DFT results

ZrP₂O₇ (zirconium diphosphate) in Pnnm by DFT (r2SCAN) => ε_elec from r2SCAN 2.68
Sc₃BO₆ in Pnma by r2SCAN+rVV10 => net magnetic moment μ 0.00 μ_B/atom
Be35FeSe36 in P1 by DFT (r2SCAN) => enthalpy of formation -0.82 eV atom⁻¹
CaSi4O9 in P-6c2 by DFT (r2SCAN) (remark: with most of the surface rearranged) => elongation of the equilibrium crystal shape 1
In₈(AsBrF₅)(AsF₆)₇ in P1 by hybrid DFT (HSE06) => calculated band-gap energy 3.85 eV
Zr₂MoSi₂ in P4/mbm, (211) surface by DFT (r2SCAN) => E_surf 2.17 J/m^2
Ca₃V₁₀O₂₅ in P1 by r2SCAN+U (remark: the magnetic order is undecided) => net magnetic moment μ 0.16 μ_B/atom
Ca₂Pd₂In in C2/c by r2SCAN+rVV10 => enthalpy of formation -0.75 eV atom⁻¹
La₄Co₂Sn₅ in C2/m, (201̄) surface by the study of a molecule's splitting in DFT (r2SCAN, on a path from the gas that only a learned potential relaxed) (remark: on (20−1)) => E_a(H₂O(g) dissociative adsorption, r2SCAN) 0.00 eV
La₄RhAu₃ in Pmm2 by DFT (r2SCAN) => net magnetic moment μ 0.00 μ_B/atom
YMg₃Ga₂ in P6̄2m by DFT (r2SCAN) => enthalpy of formation -0.37 eV atom⁻¹
La₂AlGe in Amm2 by DFT (r2SCAN) => bulk modulus B 56 GPa
Cu₁₆InAl₁₅Se₂₄S₈ in P1, gap: own, wavelength: 589, thickness: 500 by r2SCAN with independent particles and B3LYP's gap, at long wavelengths => static refractive index in the independent-particle approximation 2.42, Δn(ω→0) in the IPA 0.033
Zr₃TaSe₈ in R3̄m by DFT (r2SCAN) => shear modulus G 16 GPa, Young's modulus 39 GPa
CaRh₃B₂ in P6/mmm by DFT (r2SCAN) => calculated density 7.88 g/cc, energy above the lowest-energy combination of other phases -10 meV atom⁻¹, E_coh 5.82 eV atom⁻¹, density of states at the Fermi level 0.18 per eV per atom
UOs₂Si₂ in I4/mmm by DFT (r2SCAN) => enthalpy of formation -0.68 eV atom⁻¹
DyMgPd in P6̄2m by DFT (r2SCAN) => enthalpy of formation -0.70 eV atom⁻¹
Hg₈Bi in C2/m by r2SCAN+rVV10 => net magnetic moment μ 0.00 μ_B/atom
YFe₃ in P6₃/mmc, (101̄2) surface by DFT (r2SCAN) => E_surf 1.77 J/m^2
Li2BeCl4 in Pnma by DFT (r2SCAN) => calculated density 2.07 g/cc, energy above the lowest-energy combination of other phases -11 meV atom⁻¹, E_coh 3.64 eV atom⁻¹
Mo7SF48 in Im-3m, (100) surface by r2SCAN+rVV10 => E_surf 0.04 J/m^2
Ti₄NiBi₂ in I4/mcm by DFT (r2SCAN) => enthalpy of formation -0.34 eV atom⁻¹
Sr3Pt2Ga in Pnma by DFT (r2SCAN) => net magnetic moment μ 0.00 μ_B/atom
double perovskite Sr₂SmNbO₆ by DFT (r2SCAN) (remark: 4f levels left out) => calculated band-gap energy 3.76 eV
BaNbO₂N in P4/mmm, (211) surface by r2SCAN+rVV10 (remark: perhaps lowered by a distortion) => E_surf 1.24 J/m^2
CrMo₃₁O₄₈ in R3 by r2SCAN+U => calculated band-gap energy 2.56 eV
Ag16Cd7Ge8IrTe8Se24 in P1 by r2SCAN+rVV10 => enthalpy of formation -0.25 eV atom⁻¹
BaPt2Ga3 in Cmcm by DFT (r2SCAN) => net magnetic moment μ 0.00 μ_B/atom
ZnHf₃N₂ in P6₃/mmc, neutral missing Zn atom by DFT (r2SCAN) => total magnetic moment change ΔM upon vacancy formation 0.00 Bohr magnetons
AsTeSe₄ in C2/m, (001) surface by r2SCAN+rVV10 => E_surf 0.25 J/m^2
Ti₂In₂N in R3̄m by r2SCAN, quasi-harmonic to first order => α_V/3 at 300 K (r2SCAN) 9.6 ×10⁻⁶ K⁻¹, mean linear CTE (300–1000 K, r2SCAN) 10.4 ×10⁻⁶ K⁻¹, mode-averaged Grüneisen parameter at 300 K calculated with the r²SCAN functional 1.44, constant-volume thermal pressure coefficient at 300 K from the r2SCAN functional 3.19 MPa/K, linear thermal expansion coefficient along the a axis at 300 K (r2SCAN) 8.0 ×10⁻⁶ K⁻¹, axial thermal expansivity along b at T = 300 K from r²SCAN 8.0 ×10⁻⁶ K⁻¹
N-Nb2O5 in C2/m by hybrid DFT (HSE06) => atomic volume 14.0 Å³/atom [experiment: Nb2O5 (C2/c): volume = 11.91 Å³/atom (diffraction)]